[HSE06] ScZrSi2Bi2 (No. 99): volume per atom = 21.6 Å^3/atom
[r²SCAN+SOC] In2Pd4Mg3 (No. 164): volume per atom = 17.0 Å^3/atom
[r2SCAN] AlGa3P3N (No. 38): volume per atom = 17.6 Å^3/atom
[r²SCAN+D3(BJ)] In3Te4 (No. 166), +0.75% uniaxial strain parallel to [1-100]: volume per atom = 31.1 Å^3/atom
[PET-OMAD-S (machine-learned potential)] Si5C3 (No. 160): volume per atom = 12.3 Å^3/atom
[PBEsol] AlAuNb (No. 187): volume per atom = 16.6 Å^3/atom
[r²SCAN+rVV10] strontium orthoplumbate (No. 55): volume per atom = 15.5 Å^3/atom; vs measured: volume 15.47 Å³/atom (diffraction)
[PBEsol] Au3Pt (No. 187): volume per atom = 16.5 Å^3/atom
[HSE06] Ni7Rh (No. 225): volume per atom = 11.7 Å^3/atom
[r²SCAN+D3(BJ)-ATM] RbKTeSe (P3m1): volume per atom = 40.1 Å^3/atom
[HISS] Ga8N5P3 (No. 156): volume per atom = 14.1 Å^3/atom
[PBE0-1/3] Sn2ZnCdAs4 (No. 82), at 1.5 GPa: volume per atom = 26.0 Å^3/atom
[PET-OMat-S+D3(BJ) (machine-learned potential)] ZrTe2S6 (No. 12), biaxially strained by -2% in the (001) plane: volume per atom = 23.0 Å^3/atom
[r2SCAN] In3Cu2Sc (No. 191): volume per atom = 19.8 Å^3/atom
[rVV10] CrGa2O4 (P-3m1): volume per atom = 12.0 Å^3/atom
[SCAN] ordered Cd0.25Hg0.75Te (No. 25): volume per atom = 34.3 Å^3/atom
[PBEsol] Zn3RuFe2 (No. 123): volume per atom = 12.5 Å^3/atom
[HSE06] Pt2Mo-type VNi2 (Immm): volume per atom = 11.0 Å^3/atom; vs measured: volume 11.57 Å³/atom (diffraction)
[r²SCAN+rVV10] InMn2CuS4 (No. 121): volume per atom = 20.9 Å^3/atom
[PBEsol] Cs3F2Br (No. 164), biaxially strained by -3% in the (10-10) plane: volume per atom = 30.9 Å^3/atom
[HSE06] ErAgTe2 (No. 166): volume per atom = 29.0 Å^3/atom
[optPBE-vdW] ordered CuIn0.5Ga0.5 (No. 123): volume per atom = 16.5 Å^3/atom
[LDA] SrInSnH (P3m1): volume per atom = 22.8 Å^3/atom
[r2SCAN] vacancy-ordered double perovskite cesium titanium(IV) chloride: volume per atom = 30.7 Å^3/atom; vs measured: volume 29.64 Å³/atom (diffraction)